{"compound": "BiCoTi6", "space_group": "#200", "system": "under an applied pressure of 6 GPa", "method": "r2SCAN+SOC", "atomic volume [A^3/atom]": 15.8}
{"compound": "cubic caesium lead chloride", "method": "PET-OMAD-S (machine-learned potential)", "atomic volume [A^3/atom]": 35.4, "measured": "volume 35.22 Å³/atom (diffraction)"}
{"compound": "MoCr2Se4Te2", "space_group": "#156", "system": "under an applied pressure of 4.5 GPa", "method": "DFT (LDA)", "remark": "not the ground state; doubtful", "atomic volume [A^3/atom]": 19.2}
{"compound": "Nb4Ta3", "space_group": "#160", "method": "DFT (PBEsol)", "atomic volume [A^3/atom]": 17.6}